With RPBE, we obtain for orthorhombic TiIrO4 (Cmmm) a near-Fermi-level density of states (DOS, window half-width ≈ 0.2 eV) of 0.366 states/eV per atom. With MACE-MPA-0 (machine-learned potential), we obtain for a Se atom occupying a S lattice site (site 3 of 6) in monoclinic PdZrWS6 (Cm) (sublattice concentration 1/18) (remark: doubtful: it includes the strain energy of another functional's geometry) a substitutional energy of 0.18 eV. With PET-OMAD-S (machine-learned potential), we obtain for trigonal SnGe2SeTe2 (P3m1) a bulk modulus K of 40 GPa. Calculations on monoclinic HfPtSe2Te2 (Pm) with PBE+D3(BJ) yield a volume of 24.4 Å³ per atom. Calculations on a sheet of Bi2Te2S (R3m) (2 layers) with GLLB-SC yield a calculated Eg (direct) of 1.087 eV. As measured, bulk Bi2Te2S (R-3m) has a band gap of 0.22 eV (polycrystal, from the Seebeck coefficient against temperature). With DFT (PBE), we obtain for a (11-20)-oriented surface of hexagonal NaSnP (P63mc) (film 9.8 angstroms in thickness) an electron affinity χ of 3.57 eV. Calculations on a (110)-oriented surface of rock-salt calcium monoselenide (film 10.5 angstroms in thickness) with DFT-LDA yield a calculated band-gap energy of 1.50 eV. As measured, bulk CaSe (NaCl structure, Fm-3m) has a band gap of 3.85 eV (2 K, indirect, X-Gamma). With r2SCAN meta-GGA, we obtain for a (001)-oriented surface of monoclinic InTaS2Se2 (P21/c) (film 9.5 angstroms in thickness) a specific surface energy of 0.08 J/m2.